Calculated properties

BiNbReO6 [P21, no. 4] / DFT-HSE06 / average volume per atom: 14 Å3/atom
YBiCoS5 [Pmn21, no. 31] / r²SCAN+rVV10 / average volume per atom: 19 Å3/atom
WPt3 [Pm-3m, no. 221] / DFT-r2SCAN / crystallographic density D_x: 20.74 g/cm^3 / ΔE vs. competing phases: 257 meV/atom / energy of cohesion: 6.30 eV atom⁻¹ / DOS at the Fermi level: 0.66 per eV per atom
VSiO3 [Cmcm, no. 63] / r²SCAN+U / G-modulus: 79 GPa / Young modulus: 209 GPa
ReFe [P4/nmm] / DFT-r2SCAN / magnetization M: 1.4 μ_B/atom
palladium metaarsenate [P-31m, no. 162] / DFT-HSE06 / theoretical minimum direct band gap: 3.57 eV / crystallographic density D_x: 6.17 g/cm^3 / ΔE vs. competing phases: -21 meV/atom
Mg2Al2O5 [Imma, no. 74] / DFT-r2SCAN / magnetization M: 0.0 μ_B/atom
HgTeS3 [P21] / DFT-r2SCAN / average volume per atom: 27 Å3/atom
2H delafossite silver aluminum oxide / AFQMC on the volume (with the RPA's size correction) / B_0 (AFQMC): 167 GPa / V_0 (AFQMC): 11.12 Å3/atom / relative change in cell volume on going from DFT to auxiliary-field QMC: 1.0 %; vs experiment: volume 11.09 Å³/atom (diffraction)
LuSiBr6 [P-31m, no. 162] / r²SCAN+rVV10 / average volume per atom: 33 Å3/atom
NbFeGe [P4/nmm] / DFT-r2SCAN / largest local moment: 2.78 μ_B / μ_0M: 0.00 T / absolute spin polarisation at the Fermi level: 0.00 % / FM stabilisation energy against the most favourable competing order: -16 meV per magnetic atom
SbSiTe4 [P-3, no. 147] / r²SCAN+rVV10 / ΔH_f: -0.1 eV atom⁻¹
Au2HfO5 [P21/c] / DFT-r2SCAN / magnetization M: 0.0 μ_B/atom
NbSiO4 [P1, no. 1] / DFT-r2SCAN / ΔH_f: -2.9 eV atom⁻¹
Si3As2S3 [Cmc21, no. 36] / r²SCAN+rVV10 / magnetization M: 0.0 μ_B/atom
BaPtI4 [I4/mcm, no. 140] / DFT-HSE06 / theoretical minimum direct band gap: 2.02 eV / theoretical band gap with SOC: 1.73 eV